r2SCAN gives Pd₃Ag (111) (Pm3̄m, No. 221) (9.0-Å-thick slab) a work function of 5.03 eV.
optPBE-vdW predicts that the Sr_Ca defect in CaAgZn₄ (F4̄3m, No. 216) (site fraction 1/4) (remark: doubtful: it includes the strain energy of another functional's geometry) has a ΔE_sub of 0.25 eV.
r2SCAN gives NbV₂Mo (P4/mmm, No. 123) a unit-cell edge length a of 3.088 Å, a lattice constant c of 6.281 Å, a density of 8.060 g/cm3, a mean nearest-neighbour (NN) spacing of 2.668 Å and a shortest interatomic distance of 2.645 Å.
rMS-RPBEl predicts that the Ir_Ca defect in K2NiF4-type Ca₂SiO₄ (site fraction 1/10) (remark: doubtful: it includes the strain energy of another functional's geometry) has a ΔE_sub of 9.29 eV.
PBEsol predicts that a neutral Co-on-Hf antisite in HfCoSn (P-62c) (36-atom cell) has an electronic density of states near the Fermi level (within about 0.4 eV) of 0.581 states/eV per atom, a spin polarisation in the vicinity of the Fermi level of -6.49 %, a total spin magnetic moment of the cell of 1.911 μ_B and a maximum spin magnetic moment on a single atom of 1.433 μ_B.
PBEsol gives the Ta_Cu defect in Cu₃Sn (P6₃/mmc, No. 194) (site fraction 1/18) (remark: doubtful) a ΔE_sub of 1.27 eV.
HSE06+D3(BJ) predicts that Zr₂I₂BrCl (P1, No. 1) (remark: doubtful) has a conduction-band effective mass of 0.67 m0.
PET-OMAD-S (machine-learned potential) gives Cu₂Zn₃ (Fdd2, No. 43) (remark: without LO-TO splitting) a maximum zone-center phonon frequency (no LO-TO splitting) of 239 cm⁻¹.
HSE06 gives Pt₂PdGe₄ (112̄0) (R3̄m, No. 166) (9.9-Å-thick slab) (remark: doubtful: it includes the strain energy of another functional's geometry) a γ_surf of 0.98 J m-2.
r2SCAN predicts that a substitutional vanadium impurity at the Zr site in a sheet of Hf₃Zr₂Se₁₀ (site fraction 1/4) has a unit-cell edge length a of 3.763 Å, a unit-cell edge length b of 16.27 Å, a thickness d from the bottommost to the topmost atom of 3.218 Å, a ⟨d⟩ from the doped site to its 6 NNs of 2.612 Å and a ΔA_atom/A_atom of -2.256 %.
PBEsol gives Pr₂CuO₄ (100) (I4/mmm, No. 139) (5.9-Å-thick slab) a mean nearest-neighbour (NN) spacing of 2.117 Å, a slab thickness between the outermost nuclei of 3.945 Å and a shortest interatomic distance of 1.954 Å.
PET-OMat-S (machine-learned potential) gives Lu₂Pt (010) (Pnma, No. 62) (9.2-Å-thick slab) a γ_surf of 0.88 J m-2.
r2SCAN gives the (100) surface of KNi2Sb2P2 (Immm) (6.3 Å film) a work function of 3.88 eV.
r2SCAN gives VCo2Ga (Fm-3m) a unit-cell edge length a of 5.718 Å. When VCo2Ga (Fm-3m) is measured, a = 5.779 Å.
PBEsol predicts that the Al_Ni defect (site 1 of 2) in HfTaNi₆ (P6̄m2, No. 187) (site fraction 1/18) has an electronic density of states near the Fermi level (within about 0.4 eV) of 0.565 states/eV per atom.
r2SCAN predicts that the In_Bi defect in La₄GeBiTe₂ (P2/m, No. 10) (site fraction 1/4) has a ΔE_sub of 1.88 eV.
HSE06+D3(BJ) gives a two-dimensional structure of Hf₃PtS₈ (P2/m, No. 10) (1-layer slab) a calculated energy band gap of 2.02 eV.
MS0 predicts that AuAsTe (100) (C2/m, No. 12) (17.7-Å-thick slab) (remark: doubtful: it includes the strain energy of another functional's geometry) has a γ_surf of 0.25 J m-2.
r2SCAN predicts that the Sn_In× defect in Au₄Ag₅InSn₂ (P3m1, No. 156) (48-site supercell) has an electronic density of states near the Fermi level (within about 0.4 eV) of 0.295 states/eV per atom.
PBEsol predicts that the Pt_Ag× defect (8-fold site) in Ag₃PtF₇ (Cm, No. 8) (33-site supercell) has an average outward relaxation of the first-neighbor shell around the defect of 0.008 Å and a maximum atomic displacement in the host lattice of 0.924 Å.
HSE06 gives HfZr₃Ti₄N₈ (R3m, No. 160) an electronic density of states near the Fermi level (within about 0.4 eV) of 0.307 states/eV per atom.
SevenNet-l3i5 (machine-learned potential) gives the V_Zr× defect (5-fold site) in Zr₂TiC₂ (C2/m, No. 12) (30-atom supercell, elemental reference states) an E_form of 5.48 eV.
PET-OMAD-S (machine-learned potential) gives BaI₄ (P1̄, No. 2) a volume per atom of 45.4 Å³ per atom.
r2SCAN gives AlGeP (P3m1, No. 156) a calculated energy band gap of 0.98 eV.
r2SCAN+SOC gives the Sc_Hf defect in Hf₂TiInC (P2/m, No. 10) (site fraction 1/12) (remark: doubtful: it includes the strain energy of another functional's geometry) a ΔE_sub of -0.51 eV.
AM05 predicts that the Pb_Li defect in alpha-LiMgN (F4̄3m, No. 216) (site fraction 1/16) (remark: doubtful: the moment doesn't fit the electron count, so bands are partly filled on this k-mesh) has a total spin magnetic moment of the cell of 0.774 μ_B and a maximum spin magnetic moment on a single atom of 0.102 μ_B.
DD-RSH-CAM gives the Cu_Zn defect (site 3 of 5) in MgZn₅O₆ (Pm, No. 6) (site fraction 1/10) (remark: doubtful) a calculated largest energy gap near the Fermi level of 4.238 eV.
vdW-DF3-opt1 predicts that CdSbO₂Cl (010) (P2₁/m, No. 11) (12.0-Å-thick slab) has an E_vac − E_CBM of 3.79 eV.
HSE06 gives the Pb_Sb defect in half-Heusler TiNiSb (site fraction 1/8) an electronic density of states near the Fermi level (within about 0.4 eV) of 0.624 states/eV per atom.
SOGGA predicts that MgZn₂S₂Se (Imm2, No. 44) has a shear sound speed (polycrystalline) of 2.474 km s⁻¹ and a θ_D^el of 299.2 K.
SOGGA gives ZrTi₂Sn₂S₁₀ (C2/m, No. 12) (remark: doubtful: it includes the strain energy of another functional's geometry) an enthalpy of formation of -0.96 eV per atom.
r2SCAN gives Ta₂WC₃ (001) (I4/mmm, No. 139) (6.6-Å-thick slab) a mean nearest-neighbour (NN) spacing of 2.141 Å, a slab thickness between the outermost nuclei of 4.619 Å and a shortest interatomic distance of 2.057 Å.